Calculated properties

## kesterite copper zinc germanium sulfide (I-4)
B3LYP results
ΔEf: -0.60 eV/atom

## orthorhombic ZnCs2Ge3Se8 (P212121)
revTPSS results
a-axis length: 7.637 Å
b-axis lattice constant: 13.415 Å
cell length c: 17.775 Å
measured: a = 7.576, b = 12.619, c = 17.654 Å (293 K, diffraction, on the paper's own axes)

## tetragonal CdSr2Ge2OS6 (P-421m)
vdW-DF3-opt2 results
volume per atom: 23.9 A^3/atom

## tetragonal SnFeRh2 (I4/mmm)
rVV10 results
total magnetic moment per atom: 0.98 μ_B/atom
measured: saturation moment per atom = 0.925 μB (tetragonally distorted Heusler, 4.2 K)